Simulation summary

rhombohedral Cs$_2$Ga$_2$Cl$_3$F$_3$ (No. 160); r²SCAN; theoretical bandgap energy 3.53 eV
cerussite (lead carbonate); HSE06@PBE; theoretical bandgap energy 4.85 eV; vs experiment: band gap 4.4 eV
orthorhombic GaAl$_2$N$_3$(010) surface (No. 44), 9.4 Å film; HSE06@PBE; theoretical bandgap energy 3.53 eV; vs experiment: GaAl2N3 (alloy, P63mc): band gap 4.87 eV (film, optical transmittance and reflectance)
tetragonal SiS$_2$ (silicon disulfide) (No. 137), atomically thin sheet, 1 layer; LDA; theoretical bandgap energy 1.53 eV
α-molybdenum digermanide(001) surface, 4.3 Å film; GGA-PBEsol; theoretical bandgap energy 0.00 eV; vs experiment: bulk MoGe2 (phase not stated): band gap 0 eV (metallic, no gap)
orthorhombic GaAl$_2$P$_3$(010) surface (No. 44), 11.6 Å film; HSE06@PBE; theoretical bandgap energy 1.96 eV
FeOCl-type titanium nitride iodide, atomically thin sheet, 1 layer; LDA; theoretical bandgap energy 0.00 eV
hexagonal SiO$_2$ (silica) (No. 181); PBE0@PBE; theoretical bandgap energy 8.29 eV; vs experiment: SiO2 (hexagonal, P3121): band gap 8.9 eV (direct)
delafossite CuInO2 (R-3m); HSE03; theoretical bandgap energy 1.32 eV
beta-gallium selenide, atomically thin sheet, 2 layers; PBE+D3(BJ); theoretical bandgap energy 1.53 eV; vs experiment: GaSe (P63/mmc): optical gap 3.3 eV (nanostructure, 1 layer, cathodoluminescence)
cubic Al$_3$GaF$_{12}$ (No. 229); GGA-PBEsol; theoretical bandgap energy 6.07 eV
rhombohedral Al$_2$PAs(11$\bar{2}$0) surface (No. 160), 5.9 Å film; r²SCAN; theoretical bandgap energy 0.55 eV